First-principles data

| Crystal | Symmetry | Case | experimental value | Method | Remark | Result |
|---|---|---|---|---|---|---|
| CaZnTeO5 | No. 15 | (010) face, 9.2 Å film | - | HISS+SOC | - | ionization potential 7.78 eV |
| CsNaSe | No. 129 | cadmium replacing sodium, 1 in 8 | - | r2SCAN+D3(BJ)-ATM | - | energy of substitution 2.19 eV |
| Pd6CuAl2 | Fmmm | (100) surface, 4.0 Å film | - | BLYP | doubtful | DOS within ~0.2 eV of EF 0.506 states/eV per atom |
| MnIr7 | I4/mmm | neutral Mn vacancy, 32-atom cell | - | r²SCAN | - | DOS within ~0.4 eV of EF 0.963 states/eV per atom; spin polarisation near the Fermi level 7.99 %; cell spin magnetic moment 3.7 Bohr magnetons; largest atomic spin magnetic moment 3.776 Bohr magnetons |
| chalcopyrite ZnGeP2 | - | iridium replacing germanium, 1 in 8 | undoped ZnGeP2 (chalcopyrite, I-42d): band gap 2.2 eV (298 K) | r²SCAN | doubtful | calculated maximum gap around the Fermi energy 0.323 eV |
| TaTi2O6 | P42/mnm | (001) surface, 4.5 Å film | - | r²SCAN | - | electron affinity 3.18 eV |
| Al5Ge | No. 65 | neutral boron interstitial defect, 36-atom cell | - | OFR2 | - | DOS within ~0.4 eV of EF 0.385 states/eV per atom |
| Nb3W | No. 123 | - | - | r²SCAN | - | atomic volume 17.3 Å3/atom |
| D022 WNi3 | - | - | - | HISS+SOC | - | DOS within ~0.2 eV of EF 0.452 states/eV per atom; average Fermi velocity 4.178 10⁵ m/s |
| MgIrGe | No. 129 | - | - | PBEsol | - | formation energy from the elements -0.43 eV atom⁻¹ |
| AlSiP3 | No. 62 | - | volume 17.61 Å³/atom (diffraction) | PBEsol | - | atomic volume 17.5 Å3/atom |
| Rh2CuGe | No. 225 | neutral copper antisite on the germanium site, 32-atom cell | - | LDA | - | DOS within ~0.4 eV of EF 0.671 states/eV per atom |
| Ga5AlAs3Sb3 | No. 8 | tellurium replacing arsenic (site 3 of 3), 1 in 9 | - | PBEsol+D3 | doubtful: it includes the strain energy of another functional's geometry | energy of substitution 0.73 eV |
| ordered Mg0.75Cd0.25Se | No. 215 | antimony replacing selenium, 1 in 16 | - | PBEsol | - | cell spin magnetic moment 1 Bohr magnetons; largest atomic spin magnetic moment 0.293 Bohr magnetons |
| Hf2Ni9As | No. 123 | niobium replacing hafnium, 1 in 8 | - | r²SCAN | - | energy of substitution 1.00 eV |
| YInI6 | - | neutral missing iodine atom in a sheet, 32-atom cell | - | r2SCAN+D3(BJ) | - | ionization potential 5.26 eV |